Calculated properties

crystal & symmetry & case & method & remark & result & experiment \\
\hline
ordered InAs0.4Sb0.6 & I-4m2, #119 & - & r²SCAN-L & doubtful: it includes the strain energy of another functional's geometry & formation enthalpy -0.25 eV per atom & - \\
Sc3ZnIn3Si2 & P-62m, #189 & - & AM05 & - & average volume per atom 19.2 A^3/atom & - \\
Ca2AuGa3 & Cm, #8 & - & r²SCAN & - & lowest zone-center optical phonon frequency (negative if imaginary) 63.83 cm⁻¹ & - \\
In2NAs & R3m & - & PBEsol & - & density of states N(E) averaged over approximately EF ± 0.2 eV 0.181 states/eV per atom; average Fermi velocity 4.128 10⁵ m/s & - \\
ordered Ba0.375Sr0.625Ge2 & Pm, #6 & - & HSE06 & doubtful: the cells may differ in a second way, such as a distortion that only some of them made, so their differences needn't come from the stated change & calculated band gap 0.69 eV & - \\
VCl2 & C2/m, #12 & - & HSE06+D3(BJ) & - & largest single-site spin moment (m_max) 2.596 μB & - \\
MgGaAsO & Pca21, #29 & - & PBEsol & - & formation enthalpy -1.27 eV per atom & - \\
Ba2RuH6 & Fm-3m & - & r²SCAN & - & lowest zone-center optical phonon frequency (negative if imaginary) 100.3 cm⁻¹; orientationally averaged electronic relative permittivity εr,∞ 4.147; directionally averaged long-wavelength refractive index 2.037; birefringence Δn (ne − no) 0.000 & - \\
KSrRhF6 & P312 & +0.5% biaxial strain in the (11-20) plane & r²SCAN & - & lattice strain Δd/d0 of the (11-20) planes -0.599 % & - \\
Ba2SrMgO & P4/mmm, #123 & - & PBEsol & - & S-wave velocity of the polycrystalline material 1.982 km/s; Debye temperature derived from elastic moduli 207.1 K & - \\
Li4AuBr5 & R3m, #160 & - & r²SCAN+D4 & - & average volume per atom 25.5 A^3/atom & - \\
LaPdSb & F-43m, #216 & - & HSE06 & - & calculated band gap 0.62 eV & - \\
ordered InBr0.75Cl0.25 & Cm, #8 & - & HSE06 & - & hole effective mass (harmonic mean over directions) 0.385 m0; shear modulus (VRH average) 5.84 GPa; isotropic Young's modulus in the Voigt–Reuss–Hill (VRH) scheme 14.77 GPa; highest Γ-point phonon frequency of the simulation cell 124.5 cm⁻¹; InCl–InBr mixing energy (Cmcm endmembers as reference) 2.472 meV atom⁻¹; νH 0.266 & - \\
Zr2AgAl & Pmm2, #25 & - & r²SCAN & - & average volume per atom 19.6 A^3/atom & - \\
Hf4RuAl & I422, #97 & - & HSE06 & - & formation enthalpy -0.32 eV per atom & - \\
27R-SiC & R3m, #160 & +3% uniaxial deformation along [1-100] & MEAM (force field) & - & average volume per atom 10.5 A^3/atom & unstrained SiC (27-layer polytype, R3m): volume 10.34 Å³/atom (diffraction) \\
In2Au2Pd & P-3m1 & - & r²SCAN & - & formation enthalpy -0.28 eV per atom & - \\
CuBr3 & R-3m, #166 & - & r²SCAN & - & calculated band gap 0.00 eV & - \\
ZrPt2O6 & P-31m, #162 & - & PET-OMat-S (machine-learned potential) & - & B0 197 GPa & - \\
D019 Fe3Sn & P63/mmc & +3.6% shear strain between [11-20] and [0001] & HISS & - & net spin moment 2.22 μB per atom & Fe3Sn (P63/mmc): net moment 1.7 μB/atom (at 2 K, by SQUID magnetometry, on a single crystal) \\
Nb2Ge3 & I4/mmm, #139 & - & PET-OMat-S (machine-learned potential) & - & average volume per atom 16.8 A^3/atom & - \\
InSe & Pnnm, #58 & - & r²SCAN50 & - & calculated band gap 4.12 eV & InSe (phase not stated): band gap 1.32 eV (0 K) \\
BaSrLi & I4mm, #107 & - & PET-MAD-S 1.6 (machine-learned potential) & - & B0 11 GPa & - \\
Lu2InS & R-3m, #166 & - & HSE06 & - & density of states N(E) averaged over approximately EF ± 0.2 eV 0.378 states/eV per atom; average Fermi velocity 5.374 10⁵ m/s & - \\
SnGe & C2/m & - & r²SCAN+rVV10 & - & average volume per atom 28.3 A^3/atom & - \\
BaSnN2 & P4/nmm & - & HSE06 & - & calculated band gap 1.02 eV & - \\
PtPdNi2Si2 & P4mm, #99 & uniaxial [001] strain of +1.6%, laterally clamped & PBEsol & - & out-of-plane (c-axis) ρλ product 33.64 10⁻¹⁶ Ω m²; strain energy per atom 3.752 meV atom⁻¹; σ_uniaxial (tensile > 0) 5.795 GPa & - \\
Sc2CuGa3 & P3m1, #156 & using the Sc2AuGa3 cell parameters & PBEsol & - & bulk resistivity at room temperature 23.4 micro-ohm cm & - \\
VPtGa & F-43m, #216 & - & vdW-DF3-opt1 & doubtful: the gap is so narrow that the bands may be inverted & electron band mass 0.15 m0 & - \\
BeCd3S2Te2 & Cm & - & PBEsol & - & Debye temperature derived from elastic moduli 203.9 K & - \\
YHfNi & P4/nmm, #129 & - & r²SCAN & - & density of states N(E) averaged over approximately EF ± 0.2 eV 0.939 states/eV per atom; intraband plasma frequency ωp (isotropic average) 3.255 eV; in-plane Drude plasma frequency 3.343 eV; ωp ∥ c 3.072 eV; direction-averaged resistivity scaling figure of merit (ρ0λ) 14.40 10⁻¹⁶ Ω m²; in-plane ρλ product 13.94 10⁻¹⁶ Ω m² & - \\
WPd3 & I4/mmm & +2% uniaxial strain along [110] & EAM (force field) & without LO-TO splitting & top zone-centre optical mode 195 cm⁻¹ & - \\